{"formula": "LiZnCl3", "sg": "C2/m", "case": "sheet, 1 layer", "xc": "MACE-MPA-0+D3(BJ) (machine-learned potential)", "cleaving energy [J m⁻²]": 0.19}
{"formula": "AgPSe", "sg": "Pnma", "xc": "LDA", "average DOS within approximately ±0.4 eV of the Fermi level [states/eV per atom]": 0.152}
{"formula": "CoC4N6", "sg": "P42/mnm", "expt.": "CoC4N6 (Pnnm): ordered moment = 2.67 μB (for Co, neutron powder diffraction)", "xc": "HSEsol", "largest on-site spin moment [μB]": 2.688, "median photon energy hν for optical transitions [eV]": 10.32}
{"formula": "(112̄0) Ba₂Cl₂PTl surface", "sg": "No. 187", "case": "film thickness 4.4 Å", "xc": "r²SCAN", "mean NN distance [Å]": 3.013, "slab thickness between the outermost nuclei [Å]": 2.429, "shortest interatomic contact [Å]": 2.997}